Computed values

We ran DFT (PBEsol) on Pt4In3Sn intermetallic (space group I4/mmm) and found that its volume is 17.7 Å³/atom.
When iridium nickel silicide (IrNiSi) (space group P4/nmm) is calculated with r²SCAN-L, the volume is 12.5 Å³/atom.
We ran MACE-MPA-0 (machine-learned potential) on tin silicide (SnSi5) (space group Fmm2) and found that its volume is 23.9 Å³/atom.
We ran DFT (PBEsol) on Zr3CrAl2C2 (space group P3m1) and found that its volume is 15.5 Å³/atom.
We ran DFT (PBEsol) on Ta2NbW8 intermetallic (space group C2/m) and found that its volume is 16.1 Å³/atom.
When CsMg4SbP2 (space group P4/mmm) is calculated with HSE06 hybrid DFT, the volume is 27.7 Å³/atom.
We ran DFT (PBEsol) on nickel bismuth tin antimonide (Ni4BiSn2Sb) (space group I4/mmm) and found that its volume is 17.9 Å³/atom.
When CS2 (space group Pbcn) (at 0.5 GPa) is calculated with optB88-vdW, the volume is 24.4 Å³/atom.
When barium gold silver germanide (Ba2AuAg3Ge4) (space group P-4m2) (1.5 GPa) is calculated with PET-OMat-S (machine-learned potential), the volume is 23.2 Å³/atom.
When Bi2O2Se (space group I4/mmm) is calculated with PET-OMat-S (machine-learned potential), the volume is 19.1 Å³/atom. When it is measured, the volume is 18.49 Å³/atom (diffraction).
We ran vdW-DF3-opt2 on Y3Sc3RhPbSi (space group P-6) (-2.4% biaxial strain in the (0001) plane) and found that its volume is 22.9 Å³/atom.
When LuZnSn2 intermetallic (space group P4/nmm) is calculated with HSE06 hybrid DFT, the volume is 22.6 Å³/atom.
We ran SevenNet-0 (machine-learned potential) on NbW7 intermetallic (space group P4/mmm) (4 GPa) and found that its volume is 16.2 Å³/atom.
We ran r²SCAN+D3(BJ) on Se2S (space group P21) (-1.2% isotropic strain within the (001) plane) (remark: doubtful: it relaxed to a cell whose proportions differ from the given one's by over 8%) and found that its volume is 26.3 Å³/atom.
We ran SevenNet-0 (machine-learned potential) on IrMo7 intermetallic (space group Fm-3m) and found that its volume is 15.8 Å³/atom.
We ran MACE-MPA-0 (machine-learned potential) on SrIr2In9 intermetallic (space group P6/mmm) (+2.4% isotropic strain within the (11-20) plane) and found that its volume is 25.4 Å³/atom.
When Pd6NiAl intermetallic (space group P4/mmm) is calculated with DFT (PBEsol), the volume is 13.9 Å³/atom.
We ran SevenNet-l3i5+D3(BJ) (machine-learned potential) on magnesium silver fluoride (MgAg2F12) (space group P-4m2) (remark: doubtful: it relaxed to a cell whose proportions differ from the given one's by over 8%) and found that its volume is 17.8 Å³/atom.
When calcium dihydride (space group Fm-3m) (-1% isotropic strain within the (001) plane) is calculated with DFT (PBEsol), the volume is 12.7 Å³/atom. Experimentally, unstrained CaH2 (Pnma) has a volume of 12.25 Å³/atom (150 K, diffraction).
When lanthanum titanium aluminum oxide (La3TiAl2O9) (space group P-3m1) (+1.5% isotropic strain within the (11-20) plane) is calculated with r2SCAN meta-GGA, the volume is 11.5 Å³/atom.
We ran DFT (PBEsol) on LuGa3 intermetallic (space group I4/mmm) and found that its volume is 18.3 Å³/atom. Measurements on LuGa3 (Pm-3m) find a volume of 18.11 Å³/atom (diffraction).
When C50H48N6S2 (space group P-1) is calculated with r²SCAN+D3(BJ) (remark: doubtful: the cell isn't fully relaxed), the volume is 9.7 Å³/atom.
We ran SevenNet-l3i5 (machine-learned potential) on rubidium thallium ruthenium fluoride (RbTlRuF6) (space group F-43m) and found that its volume is 18.9 Å³/atom.
We ran DFT (PBEsol) on ferrotapiolite (ferrous tantalate) and found that its volume is 11.4 Å³/atom. In the lab, FeTa2O6 (P42/mnm) shows a volume of 11.58 Å³/atom (diffraction).